MS-B86bl gives Ag (space group Fm-3m) (+1.5% biaxial strain in the (110) plane) an average volume per atom of 17.5 Å^3/atom. As measured, unstrained Ag (Fm-3m) has a volume of 16.87 Å³/atom (diffraction).
PBEsol predicts that SrMg$_{2}$Sb$_{2}$O$_{8}$ (space group #148) has an average volume per atom of 13.2 Å^3/atom.